hybrid DFT (HSE06) run on monoclinic ZnCdHg₄S₂Se₄ (space group Cm, monoclinic), (100) biaxial strain, ε∥ = +4.5%, ε⊥ = 0 finished: calculated minimum vertical band gap = 0.413 eV
evGW0@r²SCAN run on monoclinic bismuth dioxide (BiO₂) (space group C2/c, monoclinic), +2% (001) biaxial strain finished: calculated minimum vertical band gap = 2.343 eV; vs experimental value: unstrained BiO2 (C2/c): optical gap = 2.0 eV (at an unstated temperature)
hybrid DFT (HSE06) run on orthorhombic Sc₂LiAgTe₄ (space group Ima2, orthorhombic) finished: calculated minimum vertical band gap = 1.101 eV
TASK run on monoclinic K₂AuAgTe₂ (space group C2/m, monoclinic) finished: calculated minimum vertical band gap = 2.508 eV
vdW-DF3-opt1 run on orthorhombic boron nitride (BN) (space group Fmm2, orthorhombic) finished: calculated minimum vertical band gap = 4.518 eV; vs experimental value: BN (hexagonal layered, P63/mmc): smallest direct gap = 6.36 eV (film, 300 K, photocurrent excitation spectroscopy)
mBJ run on Rb2KNb3O9 (space group P3m1) finished: calculated minimum vertical band gap = 3.630 eV
DFT (PBEsol) run on Bi2SeO6 (space group Cmce), on the lattice of Bi2TeO6 finished: calculated minimum vertical band gap = 0.483 eV
DFT (PBEsol) run on Cs2Mg2KTlTe4 (space group Cm), +4.5% shear strain between [100] and [010] finished: calculated minimum vertical band gap = 1.836 eV
r²SCAN0 run on orthorhombic BaSrSnO₄ (space group Cmc2₁, orthorhombic) finished: calculated minimum vertical band gap = 5.704 eV
HISS run on orthorhombic K₃NbSe₂Te₂ (space group Fmm2, orthorhombic) finished: calculated minimum vertical band gap = 2.256 eV, direction-averaged hole mass mh (harmonic mean) = 0.762 m₀
WC run on monoclinic Rb₂PdHg₂Cl₈ (space group C2/m, monoclinic) finished: calculated minimum vertical band gap = 1.850 eV
hybrid DFT (HSE06) run on monoclinic Ba₄Al₂Ge₂AsP (space group Pm, monoclinic) finished: calculated minimum vertical band gap = 0.874 eV, median energy of optical transitions = 2.702 eV
TM run on monoclinic FrCsAu₆Se₄ (space group C2/m, monoclinic) finished: calculated minimum vertical band gap = 2.109 eV
B3PW91 run on tetragonal CsNaCd₂P₂ (space group P4mm, tetragonal), at the lattice parameters of CsNaMg₂P₂ finished: calculated minimum vertical band gap = 1.437 eV
DFT (LDA) run on chalcopyrite AgGaS2 (space group I-42d) finished: calculated minimum vertical band gap = 0.823 eV; vs experimental value: band gap = 2.73 eV
DFT (r2SCAN) run on Mg2SiO4 (space group P-3m1), -0.75% uniaxial strain along [1-100] finished: calculated minimum vertical band gap = 5.662 eV; vs experimental value: unstrained Mg2SiO4 (forsterite, Pnma): band gap = 8.7 eV (300 K, normal-incidence specular reflectance)